First-principles data

ZnScY<sub>2</sub> (P4mm, #99); DFT (LDA); density of states N(E) averaged over approximately E<sub>F</sub> ± 0.2 eV 1.195 states/eV per atom; average band velocity magnitude at E<sub>F</sub> 2.270 10⁵ m/s
Ba3SiSe4O (R3m); DD-r2SCANH; calculated band-gap energy 4.24 eV
GeSbSe<sub>3</sub> (R-3, #148), -0.5% strain applied along the [1-100] axis; HSE06+D3(BJ); cell volume per atom 25.2 A^3/atom
AlN (Fm-3m, #225), under biaxial strain of -2% in the (110) plane; SG4; elastic strain energy 14.94 meV atom⁻¹; mean biaxial stress (tension positive) -14.83 GPa
Rh<sub>2</sub>Ir<sub>3</sub>La (P6/mmm, #191); r2SCAN+rVV10; calculated band-gap energy 0.00 eV
BaCd3Sn2O8 (Pm); DFT-HSE06 (remark: doubtful); directionally averaged hole effective mass (harmonic mean) 2.439 m_0
Mg2ScWSO5 (P1); DFT-r2SCAN; mean S–neighbor distance (4 nearest neighbors) 2.485 angstrom
Sr2CdMoO6 (I4/m), on the lattice of Sr2ZnMoO6; DFT-HSE06; calculated min. direct gap 3.893 eV
Cd2SnSiAs4 (I-42m), +3.6% uniaxial strain along [100], other dimensions held; HSE12s; elastic strain energy 8.766 meV atom⁻¹; tension-positive uniaxial stress 2.955 GPa
CdClI (P3m1); r2SCANh; calculated band-gap energy 3.09 eV
CaRbSbCl<sub>6</sub> (P312, #149); MACE-MPA-0+D3(BJ) (machine-learned potential); cell volume per atom 33.7 A^3/atom
NiZr<sub>2</sub>Ge (P2<sub>1</sub>/m, #11); DFT-PBEsol; elastic-constant Debye temperature T<sub>D</sub> 368.5 K
InAlAsSb (Pmmn); DFT-HSE06; density of states N(E) averaged over approximately E<sub>F</sub> ± 0.2 eV 0.304 states/eV per atom
GePb<sub>2</sub>C<sub>2</sub>Sn (P3m1, #156); PET-OMat-S (machine-learned potential); cell volume per atom 22.2 A^3/atom
CuHgCa<sub>2</sub>P<sub>2</sub> (P-6m2, #187); PET-MAD-S 1.6 (machine-learned potential); formation energy -0.70 eV per atom
Zr2Si3C5 (I-4m2); DFT-r2SCAN; cell volume per atom 12.6 A^3/atom
CdInAlTe4 (I-4), on the lattice of ZnInAlTe4; DFT-PBEsol; lowest Γ-point phonon frequency excluding acoustic modes (imaginary reported as negative) 48.92 cm⁻¹
Zn<sub>2</sub>Hg<sub>2</sub>CdSe<sub>5</sub> (Imm2, #44); DFT-PBEsol; formation energy -0.45 eV per atom
CrTa<sub>5</sub> (C2/m, #12), -2% strain applied along the [001] axis; DFT-r2SCAN (remark: without LO-TO splitting); ω<sub>max</sub>(Γ) 244 cm⁻¹
wurtzite MgSe (P63mc), -0.75% uniaxial strain along [11-20]; DFT (LDA); calculated band-gap energy 2.58 eV; vs lab value: unstrained MgSe (zinc blende, F-43m): band gap 4.05 eV (300 K)
GaY<sub>2</sub>Lu<sub>3</sub>N<sub>6</sub> (P-6m2, #187); GAM (remark: doubtful); orientationally averaged electronic relative permittivity ε<sub>r</sub>,∞ 6.825; static refractive index n(0) averaged over directions 2.612
ceria (CeO2) (Fm-3m); MACE-MPA-0 (machine-learned potential); cell volume per atom 13.6 A^3/atom; vs lab value: volume 13.19 Å³/atom (295 K, diffraction)
Au<sub>2</sub>K<sub>2</sub>ICl<sub>3</sub> (Cm, #8); DFT-PBEsol; formation energy -1.01 eV per atom
Hg<sub>5</sub>S<sub>2</sub>SeTe<sub>2</sub> (C2/m, #12); DFT-PBEsol; lowest Γ-point phonon frequency excluding acoustic modes (imaginary reported as negative) 35.24 cm⁻¹